Computed values

Within r2SCAN, Zn3Be4O7 [Cmc2_1] is found to have a bulk modulus of 186 GPa.
Er2RhB6 [Pbam] was studied in r2SCAN, where its shear modulus equals 167 GPa and its Young's modulus equals 395 GPa.
Within r2SCAN, Hf15Ga5Sn4 [Cmcm] is found to have a bulk modulus of 125 GPa.
Within r²SCAN+rVV10, HgGaSbTe [R3m] is found to have a formation energy of -0.2 eV per atom.
The (0 5 1) face of Ta5CN4 [Amm2] was studied in r2SCAN, where its surface energy equals 3.1 J/m².
BeBCN3 [C2221] was studied in DD-r²SCANH, where its calculated band gap equals 6.3 eV.
Ag5F [P-3m1] was studied in r2SCAN, where its formation energy equals -0.4 eV per atom.
NaPdP2 [C2/c] was studied in r2SCAN, where its net magnetic moment equals 0.0 μB per atom.
NiCu5SnGe [Pm] was studied in HSE06, where its volume equals 13 Å³ per atom.
BaIrIn4 [Pmma] was studied in r2SCAN, where its formation energy equals -0.5 eV per atom.
Within r2SCAN, the (10-10) face of Ti2InN MAX phase is found to have a surface energy of 1.5 J/m².
Within r2SCAN, NiTa24S49 [Cm] is found to have a volume of 21 Å³ per atom.
Within r2SCAN, Li3Mg2Be2Al3S10 [I-42d] is found to have a density of 2.13 g/cm³, an energy above competing phases of 29 meV/atom and a cohesive energy of 4.24 eV/atom.
Within DD-r²SCANH with spin-orbit coupling, Al2(AsO4)(PO4) [P3221] is found to have an excess of the least direct gap over the band gap by DD-r2SCANH of 0.06 eV.
The (0001) surface of LiNiGe [P63/mmc] was studied in the study of a molecule's splitting in DFT (r²SCAN, on a path from the gas that only a learned potential relaxed) (remark: on (0001)), where its barrier to splitting gaseous H2S in r2SCAN equals 0.00 eV.
NbSi2 (niobium disilicide) [Fddd] was studied in r2SCAN, where its bulk modulus equals 182 GPa. As measured, NbSi2 (P6222) has a bulk modulus of 191.5 GPa (single crystal, resonant ultrasound spectroscopy).
Within r²SCAN+U, Ag3NiF6 [P2_1/c] is found to have a shear modulus of 15 GPa and a Young's modulus of 43 GPa.
Ni2PtTe2 [P21/m] was studied in r2SCAN, where its bulk modulus equals 78 GPa.
Pd2CuHg2 [Cmmm] was studied in r2SCAN, where its volume equals 17 Å³ per atom.
Within DD-r²SCANH with spin-orbit coupling, K2ZnZrSe3S [Cm] is found to have a calculated band gap of 1.8 eV.
Within r²SCANh, KNOF2 [Pnma] is found to have a volume of 16 Å³ per atom.
Ca2Tb2Se5 [P-3m1] was studied in r²SCAN+rVV10 (remark: 4f moments left out), where its net magnetic moment equals 0.0 μB per atom.
Within r²SCAN+rVV10, SnCN2 [R-3m] is found to have a volume of 16 Å³ per atom.
NiGe2F6 [Pa-3] was studied in harmonic phonons (r²SCAN+U, with PBEsol+U's Born charges), where its lowest optical phonon at Γ (negative if imaginary) by r2SCAN+U equals 53 cm⁻¹, its highest phonon at Γ without the LO shift by r2SCAN+U equals 544 cm⁻¹, its lowest phonon among the waves that double the cell (negative if imaginary) by r2SCAN+U equals 38 cm⁻¹, its most imaginary phonon (negative, or 0 if there is none) by r2SCAN+U equals 0 cm⁻¹, its top of the phonon spectrum by r2SCAN+U equals 551 cm⁻¹ and its mean phonon frequency by r2SCAN+U equals 254 cm⁻¹.
GaMoO2 [P2/c] was studied in r2SCAN, where its largest atomic moment equals 0.43 μB, its magnetisation equals 0.00 T and its size of the spin polarisation at Fermi level equals 0.00 %.
Within r²SCAN+rVV10, rocksalt indium nitride [Fm-3m] is found to have a density of 8.56 g/cm³, an energy above competing phases of 133 meV/atom and a cohesive energy of 3.74 eV/atom. Experimentally, InN (P63mc) has a cohesive energy of 3.86 eV per atom (heats of formation). Experimentally, InN (wurtzite, P63mc) has a density of 6.88 g/cm³ (300 K).
Within r2SCAN, orthorhombic kappa-gallium oxide is found to have a shear modulus of 77 GPa and a Young's modulus of 205 GPa. In the lab, Ga2O3 (Pna21) shows a Young's modulus of 256.1 GPa (film, (001) face, nanoindentation). In the lab, Ga2O3 (β, C2/m) shows a shear modulus of 88 GPa (Voigt average from measured single-crystal stiffnesses).
NiRu15Si16 [Fm-3m] was studied in r2SCAN, where its shear modulus equals 102 GPa and its Young's modulus equals 272 GPa.
H at an interstitial site in Cu2HgGeTeSe3 [Cm] was studied in a hydrogen-like model (on r²SCAN+rVV10's band mass) (remark: a hydrogen-like estimate), where its defect's deepest level, from the nearer band edge equals 0.00 eV and its defect's donor level, below the conduction-band bottom equals 0.00 eV.
Within r2SCAN, ScO(OH) (scandium oxyhydroxide) [I4/m] is found to have a density of 2.69 g/cm³, an energy above competing phases of 52 meV/atom and a cohesive energy of 5.78 eV/atom. In the lab, ScO(OH) (orthorhombic, Cmcm) shows a density of 3020 kg/m³.
Zr5Sn4 [P6_3/mcm] was studied in r2SCAN, where its volume equals 22 Å³ per atom.
HfPt2CdAs2 [I-42d] was studied in r2SCAN, where its formation energy equals -0.7 eV per atom.